{"formula": "InAl4P3As2", "sg": "R3m", "case": "P = 3 GPa", "xc": "r²SCAN+D3(BJ)", "calculated band gap [eV]": 1.42}
{"formula": "Sc3GeO", "sg": "Pm-3m", "xc": "HSE06", "calculated band gap [eV]": 0.00}
{"formula": "α-GeTe", "sg": "R3m", "case": "sheared by +1.8% between the [11-20] and [1-100] axes", "xc": "AM05", "calculated band gap [eV]": 0.28, "experiment": "unstrained GeTe (distorted rock salt, R3m): band gap 0.6 eV"}
{"formula": "BeIn2SnAs2P2", "sg": "C2", "xc": "HISS+SOC", "calculated band gap [eV]": 1.67}
{"formula": "L10 VPt", "case": "(100) biaxial strain, ε = +4.5%", "xc": "LDA", "calculated band gap [eV]": 0.00}
{"formula": "WRu2Ni", "sg": "I4/mmm", "xc": "r2SCAN", "calculated band gap [eV]": 0.00}
{"formula": "SrZrO3", "sg": "Pnma", "case": "-1% biaxial strain in the (001) plane", "xc": "PBEsol", "calculated band gap [eV]": 3.77}
{"formula": "Lu2VAsO8", "sg": "I-4m2", "xc": "r²SCAN+D3(BJ)-ATM", "calculated band gap [eV]": 3.84}
{"formula": "Sn2Pt2S7Te", "sg": "Cm", "xc": "SCAN+rVV10", "calculated band gap [eV]": 0.72}
{"formula": "Li2Na2STe", "sg": "P4mm", "xc": "PBEsol+D3(BJ)", "calculated band gap [eV]": 1.10}
{"formula": "SrCu2GeSi", "sg": "I4mm", "xc": "HSE06", "calculated band gap [eV]": 0.00}
{"formula": "Mg4Bi2AsPO12", "sg": "Amm2", "case": "P = 1.5 GPa", "xc": "M06-SX", "calculated band gap [eV]": 5.38}
{"formula": "Ru2Al3", "sg": "I4/mmm", "case": "-2% uniaxial strain parallel to [100]", "xc": "HSE06", "calculated band gap [eV]": 0.00}
{"formula": "GaAl5N6", "sg": "P3m1", "case": "-3% uniaxial strain along [0001], other dimensions held", "xc": "DD-RSH-CAM", "calculated band gap [eV]": 5.06}
{"formula": "MoPd2", "sg": "I4/mmm", "case": "constrained to the TaPd2 lattice", "xc": "HSEsol", "calculated band gap [eV]": 0.00}
{"formula": "NaBiSe2", "sg": "R-3m", "xc": "BLYP+U", "calculated band gap [eV]": 1.06}
{"formula": "ZrW3Ge2", "sg": "I4mm", "xc": "HSE06", "calculated band gap [eV]": 0.00}
{"formula": "Ti2Cr2C3", "sg": "C2/m", "xc": "HSE06", "calculated band gap [eV]": 0.00}
{"formula": "β-ZrSi", "sg": "Cmcm", "case": "+3% biaxial strain in the (010) plane, other dimensions held", "xc": "r2SCAN", "calculated band gap [eV]": 0.00, "experiment": "unstrained ZrSi (phase not stated): band gap 0 eV (metallic, no gap)"}
{"formula": "Cs2AuBr", "sg": "Cmcm", "case": "on the lattice of Cs2AuCl", "xc": "HSE06", "calculated band gap [eV]": 1.11}
{"formula": "LaSeO", "sg": "Cmce", "xc": "HSE06", "calculated band gap [eV]": 1.40}
{"formula": "InGaSTe2", "sg": "Cc", "xc": "LDA", "calculated band gap [eV]": 1.04}
{"formula": "YTiInAl", "sg": "P4mm", "xc": "PBEsol", "remark": "not the ground state", "calculated band gap [eV]": 0.00}
{"formula": "RuNO2F6", "sg": "Cmmm", "case": "P = 6 GPa", "xc": "M06-2X", "calculated band gap [eV]": 7.51}